Computed values

Crystal & Symmetry & System & Method & Remark & Result & expt. \\
\hline
Pr$_{2}$Zr$_{2}$O$_{5}$S$_{2}$ & I4/mmm, tetragonal & - & MACE-MPA-0 (machine-learned potential) & - & bulk modulus K 122 GPa & - \\
KMg$_{4}$Sb$_{3}$ & P4/mmm, tetragonal & - & DFT (PBEsol) & - & lowest optical phonon frequency at Γ (imaginary shown as negative) 47.87 cm^-1 & - \\
MgCd$_{2}$Hg$_{2}$Te$_{5}$ & Imm2, orthorhombic & - & TM & doubtful: it includes the strain energy of another functional's geometry & heat of formation -0.3 eV per atom & - \\
SrIn$_{2}$P$_{2}$ & R$\bar{3}$m, rhombohedral & - & DFT (PBEsol) & - & volume 26 Å³/atom & SrIn2P2 (P63/mmc): volume = 25.86 Å³/atom (90 K, diffraction) \\
Mg$_{3}$RhGa$_{2}$ & Immm, orthorhombic & - & MS-PBEl & - & heat of formation -0.4 eV per atom & - \\
WMo$_{2}$S$_{2}$Se$_{4}$ & Cm, monoclinic & - & PET-MAD-S 1.6+D3(BJ) (machine-learned potential) & - & Voigt–Reuss–Hill shear modulus 32.63 GPa; Young's modulus E in the Hill approximation 78.97 GPa; polycrystalline Poisson's ratio ν (Hill average) 0.210 & - \\
RhBiS & P2$_{1}$3, cubic & - & B1WC & - & computed E$_{g}$ (direct) 1.499 eV & - \\
scandium tantalate & I$\bar{4}$m2, tetragonal & - & MACE-MPA-0 (machine-learned potential) & - & heat of formation -3.4 eV per atom & - \\
ScZr4Al & Cmmm & - & DFT-LDA & doubtful: it includes the strain energy of another functional's geometry & heat of formation -0.2 eV per atom & - \\
InAlGa2As2Sb2 & Pm & - & r²SCAN0 & - & computed E$_{g}$ 1.6 eV & - \\
Hf$_{2}$B & R$\bar{3}$m, rhombohedral & - & HSE06 hybrid DFT & - & volume 16 Å³/atom & - \\
TiW$_{2}$Co & Imm2, orthorhombic & - & PBEsol+DMFT & - & largest long-lived d-shell local moment in the paramagnetic state 0.648 μB; maximum instantaneous local moment of a d shell 1.593 μB; quasiparticle mass enhancement 1/Z 1.586 & - \\
Ga4As2BiP & I-4 & +0.8% biaxial strain in the (110) plane & DFT (PBEsol) & - & energy relative to the unstrained structure 1.228 meV atom⁻¹; average of the two in-plane principal stresses (tension taken as positive) 1.038 GPa & - \\
AlGaTe$_{3}$ & Cc, monoclinic & biaxial ε$_{∥}$ = -2%, (100) plane & HSE06 hybrid DFT & without LO-TO splitting & highest phonon wavenumber at q = 0 (without LO–TO splitting) 348 cm^-1 & - \\
ordered Cs$_{1.5}$Rb$_{0.5}$Te & P$\bar{4}$m2, tetragonal & - & r2SCAN meta-GGA & - & m$_{e}$* 0.33 m₀ & - \\
LuY2N3 & Imm2 & - & MVS & doubtful & m$_{e}$* 1.23 m₀ & - \\
LiFeZr2O6 & R3 & - & OFR2 & - & volume 11 Å³/atom & - \\
Sr$_{3}$Ca$_{2}$Bi$_{2}$O$_{2}$ & P$\bar{4}$m2, tetragonal & - & r²SCAN0 & - & volume 27 Å³/atom & - \\
Ba2SrCu6Ga3 & C2/m & - & DFT (PBEsol) & - & maximum zone-centre vibrational frequency of the computational cell 228.1 cm^-1; energy of mixing ΔE$_{mix}$ (reference states: BaCu$_{2}$Ga and SrCu$_{2}$Ga, both in space group R$\bar{3}$m) 2.199 meV atom⁻¹ & - \\
NiCoGe2Si2 & R3m & - & HSE06 hybrid DFT & - & density of states within about 0.2 eV of the Fermi energy 0.154 states/eV per atom & - \\
LaSbS$_{2}$F$_{2}$ & Pmn2$_{1}$, orthorhombic & (001) plane strained biaxially by +2.25%, remaining dimensions unchanged & HSE06 hybrid DFT & - & computed E$_{g}$ (direct) 2.427 eV & - \\
magnesium telluride & P4$_{2}$/mnm, tetragonal & - & DFT (PBEsol) & - & total (electronic + ionic) dielectric constant 8 & MgTe (β, wurtzite, P63mc): static permittivity = 6.1 \\
MgCdZn2O4 & I-4m2 & - & DFT-LDA & - & bulk modulus K 188 GPa & - \\
Al$_{2}$PAsO$_{8}$ & Cmmm, orthorhombic & - & DFT (PBEsol) & without LO-TO splitting & highest phonon wavenumber at q = 0 (without LO–TO splitting) 864 cm^-1 & - \\